DFT results

G0W0 from r²SCAN run on monoclinic wolframite scandium niobate, start: r²SCAN finished: minimum direct G0W0 band gap (r2SCAN starting point) = 5.51 eV, difference between the direct and fundamental band gaps (G0W0 from r2SCAN) = 0.03 eV [measured: band gap 4.8 eV (monoclinic wolframite-type, powder, UV-vis diffuse reflectance)]